Computed values

When GePtV (space group P21/m) ((100) plane strained biaxially by +3%) is calculated with PET-OMat-S (machine-learned potential), the V/N is 15 Å^3/atom.
When CGaNbSc2 (space group P4/mmm) is calculated with r2SCAN meta-GGA, the V/N is 17 Å^3/atom.
When BaSrSb2As2 (space group Pm) is calculated with DFT (PBEsol), the V/N is 29 Å^3/atom.
We ran r2SCAN+D3(BJ) on STeW (space group P-3m1) ((0001) plane strained biaxially by +1.6%) and found that its V/N is 22 Å^3/atom.
When sodium hexafluorohafnate (space group P-31m) is calculated with rMS-RPBEl, the V/N is 15 Å^3/atom.
We ran DFT (PBEsol) on CaF4Pb (space group P4/mmm) and found that its V/N is 15 Å^3/atom.
When Au2CuSbSe4 (space group I-42m) is calculated with HSE06 hybrid DFT, the V/N is 26 Å^3/atom.
When Ba4Bi2O (space group I4/mmm) is calculated with vdW-DF3-opt1, the V/N is 36 Å^3/atom.
We ran PET-OMat-S (machine-learned potential) on Ir2O8TaV (space group Immm) ((001) plane strained biaxially by -0.5%) and found that its V/N is 11 Å^3/atom.
We ran N12 on tiemannite (mercury selenide) and found that its V/N is 30 Å^3/atom. Experimentally, HgSe (F-43m) has a volume of 27.98 Å³/atom (diffraction).
When hexagonal-diamond Ge (space group P63/mmc) (+1.2% biaxial strain in the (11-20) plane) is calculated with vdW-DF3-opt2, the V/N is 24 Å^3/atom. In the lab, unstrained Ge (Fd-3m) shows a volume of 22.64 Å³/atom (298 K, diffraction).
When 1T-palladium diselenide (at a pressure of 15 GPa) is calculated with HSE06 hybrid DFT, the V/N is 17 Å^3/atom. Measurements on PdSe2 (Pbca) at ambient pressure find a volume of 21.20 Å³/atom (diffraction).
We ran r2SCAN+D3(BJ) on alpha-nitrogen (space group Pa-3) (at a pressure of 3 GPa) and found that its V/N is 15 Å^3/atom.
We ran DFT (PBEsol) on In2GaAsP2 (space group Imm2) and found that its V/N is 24 Å^3/atom.
We ran r2SCAN+D4 on AsP6Sb (space group R3) and found that its V/N is 22 Å^3/atom.
We ran HSE06 hybrid DFT on Y6NbO12 (space group R-3) and found that its V/N is 13 Å^3/atom.